Calculated properties

With PBE, we obtain for monoclinic AlNbO4 a cell length a of 12.25 Å, a cell length b of 3.793 Å and a c-axis lattice parameter of 6.537 Å. In the lab, it shows a = 12.156, b = 3.735, c = 6.489 Å (X-ray powder diffraction, on the paper's own axes).

With r²SCAN, we obtain for Nb substituting for Sn (site 1 of 2) in a sheet of TaSn3Se8 (1 in 6) a cell length a of 6.740 Å, a cell length b of 7.445 Å, a z_max − z_min of the atomic positions of 3.126 Å, an average bond length at the dopant site (6 nearest neighbors) of 2.628 Å and a relative change in area per atom of -1.352 %.

With r²SCAN, we obtain for a Zn_Na center in nitratine (NaNO3) (R-3c, rhombohedral) (site fraction 1/8) a cell length a of 4.985 Å, a c-axis lattice parameter of 16.28 Å, an average bond length at the dopant site (6 nearest neighbors) of 2.135 Å and a volume change per atom of -2.982 %.

Calculations on In3Al2As2Sb3 (Imm2, orthorhombic) with PBE yield a cell length a of 4.437 Å, a cell length b of 4.458 Å, a c-axis lattice parameter of 31.44 Å, a density of 4.879 g/cm3, an average nearest-neighbor distance ⟨dNN⟩ of 2.686 Å and a closest atom–atom distance of 2.567 Å.

With r²SCAN, we obtain for S substituting for Cl in Ca3AsCl3 (Pm-3m) (1 in 12) a cell length a of 5.751 Å, an average bond length at the dopant site (4 nearest neighbors) of 2.741 Å and a volume change per atom of -0.014 %.

With PBE+D3(BJ), we obtain for S substituting for I in SbSeI (Pnma) (1 in 8) a cell length a of 8.623 Å, a cell length b of 4.067 Å, a c-axis lattice parameter of 10.38 Å, an average bond length at the dopant site (2 nearest neighbors) of 2.572 Å and a volume change per atom of -1.400 %.

With PBE, we obtain for a Sn_Zn center in PdZnAl4 (I422, tetragonal) (site fraction 1/4) a cell length a of 6.254 Å, a c-axis lattice parameter of 5.170 Å, an average bond length at the dopant site (10 nearest neighbors) of 2.802 Å and a volume change per atom of 3.518 %.

Calculations on body-centered cubic Ta with PBEsol yield a cell length a of 3.282 Å, a density of 17.00 g/cm3, an average nearest-neighbor distance ⟨dNN⟩ of 2.843 Å and a closest atom–atom distance of 2.843 Å. In experiments on it, a = 3.3 Å (bcc, 298 K) and the density is 16600 kg/m³ (at STP).

Calculations on ordered AlAs0.5Sb0.5 (R3m, rhombohedral) (+1.5% biaxial epitaxial strain on (0001), i.e. {111} referred to the cubic parent cell) with LDA yield a cell length a of 4.225 Å and a c-axis lattice parameter of 20.27 Å.

Calculations on orthorhombic BaSi2 (Pnma) with PBE yield a cell length a of 9.089 Å, a cell length b of 6.742 Å and a c-axis lattice parameter of 11.57 Å. When it is measured, a = 8.92, b = 6.75, c = 11.57 Å (diffraction, on the paper's own axes).

Calculations on ZnHf2N3I (P4/mmm, tetragonal) with r²SCAN yield a cell length a of 3.173 Å, a c-axis lattice parameter of 10.43 Å, a density of 9.349 g/cm3, an average nearest-neighbor distance ⟨dNN⟩ of 2.281 Å and an average distance between Zn and its 6 nearest neighbours of 2.226 Å.

Calculations on zinc-blende BSb with LDA yield a cell length a of 5.183 Å, a density of 6.324 g/cm3, an average nearest-neighbor distance ⟨dNN⟩ of 2.244 Å and an average distance between Sb and its 4 nearest neighbours of 2.244 Å.